First-principles data

[PBE+D3(BJ)] In₅GaAl₄P₁₀ (space group #6): hole mass (harmonic mean over directions) = 0.267 m_e
[r2SCAN] Th3Si2 (space group P4/mbm), (101) surface, 5.4 Å film: work function = 3.11 eV
[r2SCAN] spinel LiTi₂O₄: lattice constant a = 8.383 Å; vs lab value: a = 8.405 Å (spinel, powder X-ray diffraction)
[PBE] Ga₂AsSb(112̄0) surface (space group #156), 8.4 Å film: mean distance to the nearest neighbour = 2.514 Å, distance between the film's outermost nuclei = 7.189 Å, shortest distance between two atoms = 2.440 Å
[PBE] silver, (0001)-cut slab, about 7 Å thick, with Cu for the outermost Ag (remark: doubtful): density of states within about 0.2 eV of the Fermi level = 0.365 states/eV per atom
[SCAN] Ga₆Se₃Te₂S, neutral Te-on-Se antisite (site 1 of 2) in a sheet, 36-atom cell (remark: doubtful): ionization energy = 5.99 eV
[PBE] Hg2PBr (space group R3m): density of states within about 0.2 eV of the Fermi level = 0.129 states/eV per atom
[LDA] CrSiTe3 (space group R-3): largest spin moment on one atom = 2.824 μB; vs lab value: ordered moment 2.86 μB (layered rhombohedral, single crystal, for Cr, 2 K, dc magnetization)
[PBEsol] InGaAs2 (space group P3m1), neutral As vacancy (next to 1 Ga and 3 In), 36-atom cell: theoretical gap between filled and empty levels = 0.000 eV
[r2SCAN] Ga₃Al₂P₂As₃ (space group #160), neutral Ga-on-P antisite (next to 4 Al), 30-atom cell, from the pure elements (remark: doubtful: it includes the strain energy of another functional's geometry): defect formation energy = 3.59 eV
[LDA] NbBiCl (space group #156), two-dimensional structure, 1 layer (remark: doubtful: it includes the strain energy of another functional's geometry): energy of formation = -0.56 eV/atom
[r2SCAN] vacancy-ordered double perovskite cesium tellurium iodide, Sb on the Te site, 1 in 4: lattice constant a = 11.87 Å, mean distance from the doped site to its 6 nearest neighbours = 2.949 Å, change in volume per atom = -0.581 %
[r2SCAN] LaPd₂Sb₂(100) surface (space group #129), 9.3 Å film: mean distance to the nearest neighbour = 2.732 Å, distance between the film's outermost nuclei = 7.670 Å, shortest distance between two atoms = 2.580 Å
[PBE0@PBE] tetragonal silver gallium sulfide: theoretical smallest direct gap = 2.945 eV; vs lab value: band gap 2.64 eV (chalcopyrite, 298 K, direct)
[PBEsol] LuH₃O₃ (space group #173): lattice constant a = 6.147 Å, lattice constant c = 3.420 Å
[PBEsol] diiron silicide(001) surface (space group #139), 4.4 Å film: work function = 4.62 eV
[RPBE] titanium monosilicide (space group #62), Zn on the Si site, under +2.4% of biaxial strain in the (100) plane, 25% Zn: density of states within about 0.4 eV of the Fermi level = 0.669 states/eV per atom
[PBEsol] WC (space group Cmcm), (001) surface, 8.9 Å film: density of states within about 0.2 eV of the Fermi level = 0.552 states/eV per atom
[PBEsol] CrB2, (11-20) film, about 7 Å thick, with V for the outermost Cr: net moment = 0.06 μB/atom
[vdW-DF-C09] Li₃InGa (space group #160), neutral Li vacancy (next to 3 Ga, 4 In and 7 Li), 35-atom cell: density of states within about 0.4 eV of the Fermi level = 0.217 states/eV per atom
[PBE+D3] lanthanum monoxide(110) surface (space group #225), 7.2 Å film (remark: doubtful: it includes the strain energy of another functional's geometry): surface energy = 1.64 J/m2
[PET-OMat-S (machine-learned potential)] Na₂Re₂AsP (space group #99), Te on the P site, under +3% of biaxial strain in the (001) plane, 1 in 4: substitution energy = 1.29 eV
[MACE-MPA-0+D3(BJ) (machine-learned potential)] Cd4SSeTe2 (space group Cm), (010) surface, 6.6 Å film: surface energy = 0.38 J/m2
[HSE06] WMoS4 (space group P-6m2), Sb substituting for Mo, under +2.25% of biaxial strain in the (0001) plane, 25% Sb: theoretical gap between filled and empty levels = 0.000 eV